DFT results

We ran vdW-DF-cx on α-lead difluoride (biaxially strained by +3.6% in the (001) plane) and found that its harmonic average of the effective mass of holes over crystal directions is 1.944 m₀, its elastic strain energy is 10.35 meV atom⁻¹ and its mean in-plane normal stress in the tension-positive convention is 2.715 GPa. When ordered Mn2Ga0.5Al0.5C (P-6m2, hexagonal) is calculated with SevenNet-0 (machine-learned potential), the c44 is 52.88 GPa. We ran PBEsol on wurtzite indium(III) antimonide (P63mc, hexagonal) and found that its average nearest-neighbor distance is 2.821 Å, its a is 4.598 Å, its length of lattice vector c is 7.568 Å and its average In-site bond length (4 nearest neighbors) is 2.823 Å. Measurements on InSb (P63mc) find a = 4.571, c = 7.522 Å (nanostructure, X-ray diffraction). We ran r2SCAN on MgHg2Te3 (I-4m2) (-2.4% uniaxial strain along [110], other dimensions held) and found that its theoretical E_gap is 0.49 eV. We ran r2SCAN0 on Cs2SiTe4 (P-1, triclinic) and found that its theoretical E_gap is 2.78 eV. When CsPbFBr2 (P4/mmm) is calculated with SevenNet-l3i5 (machine-learned potential), the minimum optical phonon frequency ω_min at the Γ point (imaginary modes negative) is 15.47 cm^-1. When dinickel germanide (Ni2Ge) (Pnma, orthorhombic) (biaxially strained by -3% in the (100) plane) is calculated with PET-OMat-S (machine-learned potential), the elastic strain energy is 13.96 meV atom⁻¹ and the mean in-plane normal stress in the tension-positive convention is -5.166 GPa. We ran MACE-MPA-0 (machine-learned potential) on a 2D form of WNbS4 and found that its minimum optical phonon frequency ω_min at the Γ point (imaginary modes negative) is 104.0 cm^-1. When PdCo (Pm-3m, cubic) is calculated with LDA, the average DOS within approximately ±0.2 eV of the Fermi level is 1.662 states/eV per atom, the Fermi velocity averaged over the Fermi surface is 2.363 10⁵ m/s, the degree of spin polarisation around EF is -80.81 % and the largest local magnetic moment (spin contribution) is 1.819 μ_B. In experiments on PdCo (phase not stated), the ordered moment is 2 μB (for Co, neutron diffraction). When AlCoNi (F-43m, cubic) is calculated with PBE (remark: doubtful), the total magnetic moment per atom is 0.44 μ_B/atom. We ran PW91 on LaFeSi (I41md) and found that its average DOS within approximately ±0.2 eV of the Fermi level is 1.236 states/eV per atom, its degree of spin polarisation around EF is -42.04 % and its largest local magnetic moment (spin contribution) is 1.681 μ_B. We ran r2SCAN+rVV10 on AlOs2Mo (Fm-3m, cubic) and found that its c44 is 155.2 GPa, its Voigt-Reuss-Hill Poisson ratio ν_VRH is 0.311, its speed of sound (longitudinal, polycrystalline) is 5.703 km/s, its transverse sound velocity vt of the polycrystalline aggregate is 2.989 km/s and its elastic Debye temperature θD is 411.1 K. When WVN2 (Pmm2, orthorhombic) (biaxially strained by +1.6% in the (001) plane) is calculated with PBEsol, the average DOS within approximately ±0.2 eV of the Fermi level is 0.480 states/eV per atom, the elastic strain energy is 12.30 meV atom⁻¹ and the mean in-plane normal stress in the tension-positive convention is 13.25 GPa. When lanarkite-type lead oxymolybdate is calculated with LAK, the average volume per atom is 17.9 Å³/atom. In the lab, Pb2MoO5 (C2/m) shows a volume of 16.98 Å³/atom (diffraction). We ran PBE on silicon dioxide (SiO2) (I-4, tetragonal) (biaxially strained by -0.75% in the (110) plane) and found that its average volume per atom is 16.4 Å³/atom. When unstrained SiO2 (P3221) is measured, the volume is 12.55 Å³/atom (diffraction). When Zn2MgO3 (P3m1, trigonal) is calculated with PBEsol, the effective mass of electrons is 0.22 m₀. When Al4TaTi (Amm2, orthorhombic) is calculated with PBE, the average volume per atom is 16.3 Å³/atom. We ran LDA on Zn2SSe (P4/mmm) and found that its bulk modulus K is 98 GPa. We ran PBE on Zn5Mg2O7 (R3m, rhombohedral) and found that its theoretical smallest direct gap is 1.079 eV. We ran SevenNet-l3i5 (machine-learned potential) on PNbS4 (I-4, tetragonal) (biaxially strained by +2% in the (001) plane) and found that its average volume per atom is 28.6 Å³/atom. When NaI (Fm-3m) is calculated with PBE+D3(BJ), the average volume per atom is 32.2 Å³/atom. Experimentally, NaI (Fm-3m) has a volume of 33.90 Å³/atom (diffraction). We ran r2SCAN on AgSc (Pm-3m, cubic) (in the LaAg lattice) (remark: without LO-TO splitting) and found that its highest-frequency Γ mode without LO–TO splitting is 49 cm^-1. When Co2Ba3Si4O14 (C2, monoclinic) is calculated with PBE+U, the average volume per atom is 13.8 Å³/atom. We ran PBEsol on Se2MoO9 (Cmmm) and found that its average volume per atom is 13.1 Å³/atom.